## chalcopyrite BeSiAs$_{2}$ in I$\bar{4}$2d, no. 122
r2SCAN meta-GGA results
mass density: 4.09 g cm⁻³
signed distance to the hull of all other phases (positive above): -116 meV per atom
cohesive energy: 3.84 eV atom⁻¹

## rock-salt KI
r2SCAN meta-GGA results
volume: 44.6 Å³ per atom
measured: volume = 43.78 Å³/atom (diffraction)

## CaAl2Ge2 in P-3m1
r2SCAN meta-GGA results
mass density: 3.70 g cm⁻³
signed distance to the hull of all other phases (positive above): -119 meV per atom
cohesive energy: 3.89 eV atom⁻¹
density of states at the Fermi level: 0.05 per eV per atom

## Ti$_{2}$ZnGa$_{3}$(130) surface in Cmmm, no. 65
r2SCAN meta-GGA results
surface energy γ: 1.69 J/m2

## Zr2Co2Zn in P4/mbm
r2SCAN meta-GGA results
ΔE$_{f}$: -0.23 eV atom⁻¹

## MgF2 in Pbcn
r2SCAN meta-GGA results
magnetization M: 0.00 μ_B/atom

## DyThNi$_{4}$(110) surface in Pmmm, no. 47
r2SCAN meta-GGA results
surface energy γ: 1.46 J/m2

## Ba2YNbO6 in Fm-3m
r2SCAN meta-GGA results
volume: 15.1 Å³ per atom
measured: volume = 14.99 Å³/atom (diffraction)

## fluorite PaO$_{2}$
r2SCAN meta-GGA results
mass density: 10.87 g cm⁻³
signed distance to the hull of all other phases (positive above): -100 meV per atom
cohesive energy: 7.85 eV atom⁻¹
density of states at the Fermi level: 0.65 per eV per atom
measured: density = 10.45 g/cm³ (298 K)

## MoCoB in Pnma, no. 62
the RPA on formation and cohesion (on r2SCAN's orbitals) results
remark: from ferromagnetic hcp Co
RPA formation energy: -0.40 eV atom⁻¹

## RbNaCdO$_{2}$ in C2/c, no. 15
HSE06 hybrid DFT results
calculated smallest direct band-gap energy E$_{g}$,dir: 2.57 eV

## ThRhAl in P-62m
PBEsol+DMFT at 600 K with a fixed double counting, paramagnetic results
E$_{g}$ (DMFT, paramagnetic): 0.0 eV
ratio of the DMFT effective mass to the band mass: 1.02
Sommerfeld constant per formula unit calculated within DMFT: 4.2 mJ/(mol K²)
maximum DMFT instantaneous local moment √⟨m_z²⟩: 1.23 μ_B
maximum persistent local magnetic moment along one axis in the paramagnetic state (DMFT): 0.00 μ_B

## CoScTe in F$\bar{4}$3m, no. 216
derived from the RPA on a second structure type (on r2SCAN's orbitals) results
absolute RPA energy difference relative to the ZrBeSi-type structure: 277 meV per atom

## As$_{2}$Se$_{5}$ in P2$_{1}$/c, no. 14
HSE06 hybrid DFT results
calculated bandgap: 2.19 eV

## PbBi6Te10 in R-3m, (0001) surface
r2SCAN+rVV10 results
surface energy γ: 0.16 J/m2

## RbKSiO$_{3}$ in C2/m, no. 12
r2SCAN meta-GGA results
mass density: 3.24 g cm⁻³
signed distance to the hull of all other phases (positive above): 21 meV per atom
cohesive energy: 4.96 eV atom⁻¹